At the DFT (r2SCAN) level, Y6Ni16Si7 (space group Fm-3m) shows a volume of 14 Å³/atom. According to DFT (r2SCAN), Mo2CuO7 (space group P2_1) (remark: the magnetic order is undecided) has a net spin moment of 0.1 μB/atom. At the DFT-PBE level, LiBO2 (space group Pmc2_1) shows a calculated band-gap energy of 6.2 eV. As measured, LiBO2 (P21/c) has an optical gap of 7.56 eV (vacuum-UV transmission cutoff). According to DFT (r2SCAN), RhCs2H5 (space group Fmm2) has a density ρ of 3.46 g/cm³ and a crystal binding energy relative to isolated atoms of 2.55 eV/atom. At the DFT (r2SCAN) level, cubic perovskite MgKH3 shows a H2 release energy of 1.13 eV per molecule and a first-step weight loss due to H2 release of 0.76 %. According to r2SCAN+U fit to orders, KCoCl3 (space group Pm-3m) has a magnon bandwidth from energy mapping of 53 meV, a Curie–Weiss temperature Θ_CW from exchange parameters fitted to magnetic orderings of -370 K, a magnon velocity v_m by energy-mapping analysis of 22.6 km s⁻¹ and a molecular-field Néel point (fit to ordered spin states) of 306 K. At the PBEsol+U+V (U and V by linear response) level, Fe2Li3P3O8 (space group Pm) (element: Fe) shows a maximum local magnetic moment (PBEsol+U+V) of 3.29 μ_B. At the DFT (r2SCAN) level, CaLiP (space group P6_3/mmc) shows a density ρ of 2.24 g/cm³, an energy relative to competing phases of 25 meV per atom and a crystal binding energy relative to isolated atoms of 3.52 eV/atom. According to DFT (r2SCAN), AuIn2 (space group R-3m) has a density ρ of 9.64 g/cm³, a crystal binding energy relative to isolated atoms of 2.95 eV/atom and a density of states at the Fermi level of 0.292 per eV per atom. Experiment gives AuIn2 (Fm-3m) a density of 10.3 g/cm³. According to r2SCAN+rVV10, Li2MoS4 (space group I-42m) has a calculated direct band gap of 1.87 eV. At the DFT (r2SCAN) level, NaNbB2O6 (space group R-3) shows a volume of 11 Å³/atom. According to DFT-PBE, PbPdCa (space group Pnma) has a formation enthalpy of -0.6 eV/atom. According to r2SCAN+rVV10, RaTlO2Br (space group Cmcm) has a net spin moment of 0.0 μB/atom. According to hybrid DFT (HSE06), Li2HfO3 (space group C2/c) has a calculated direct band gap of 6.13 eV, a calculated E_g (with SOC) of 6.04 eV, a density ρ of 6.65 g/cm³ and an energy relative to competing phases of 5 meV per atom. Experimentally, Li2HfO3 (Cc) has a density of 6.54 g/cm³ (directly measured, not X-ray density). According to DD-r2SCANH with spin-orbit coupling, BaLu2ZnO5 (space group I4/mcm) has a smallest vertical gap relative to the band gap E_g, both from DD-r2SCANH of 0.05 eV. According to r2SCAN+U, Mn3SiO8 (space group P2) has a density ρ of 5.08 g/cm³ and an energy relative to competing phases of 72 meV per atom. At the hybrid DFT (HSE06) level, SnCdSeBr2 (space group Cmcm) shows a calculated direct band gap of 2.93 eV. At the DD-r2SCANH level, K3(CO3)F (space group R-3c) shows a smallest vertical gap relative to the band gap E_g, both from DD-r2SCANH of 0.00 eV. At the hybrid DFT (HSE06) level, MgZrB2O6 (space group R-3) shows a volume of 10 Å³/atom. According to hybrid DFT (HSE06), MgSiN2 (space group Pmc2_1) has a volume of 11 Å³/atom. At the DFT-PBE level, RaCl2 (space group P-3m1) shows a density ρ of 3.58 g/cm³ and a crystal binding energy relative to isolated atoms of 3.84 eV/atom. In experiments on RaCl2 (orthorhombic, Pnma), the density is 4.9 g/cm³ (298 K). At the r2SCAN+rVV10 level, KLa3P2S2 (space group R-3m) shows a net spin moment of 0.0 μB/atom. According to hybrid DFT (HSE06), LiGeCl3 (space group P2_13) has a calculated band-gap energy of 4.5 eV. According to DD-r2SCANH with spin-orbit coupling, ordered AlAs0.5P0.5 (space group I-42d) has a calculated band-gap energy of 2.4 eV. According to DFT (r2SCAN), Na3Li2AlSi2O8 (space group Cmce) has a formation enthalpy of -2.7 eV/atom. At the DFT (r2SCAN) level, AlBe9C5 (space group R-3m) shows a volume of 7 Å³/atom. At the HSEsol level, CuAgB2S4 (space group P222_1) shows a net spin moment of 0.0 μB/atom. According to DFT (r2SCAN), NbAg3O4 (space group P2/c) has a formation enthalpy of -1.3 eV/atom. At the hybrid DFT (HSE06) level, Mn2OSe (space group P-4m2) shows a calculated band-gap energy of 1.2 eV. According to r2SCAN+rVV10, ordered Cs0.5Rb0.5CrCl3 (space group P2_1) has a largest atomic magnetic moment of 3.39 μ_B, a J_s of 0.00 T and a min(E_non-FM) − E_FM of -6 meV per magnetic atom. At the r2SCAN+U level, FeMgF6 (space group I4/mmm) shows a density ρ of 2.91 g/cm³. According to r2SCAN+U+rVV10, MnNaO2 (space group P2_1/m) has a calculated direct band gap of 2.22 eV.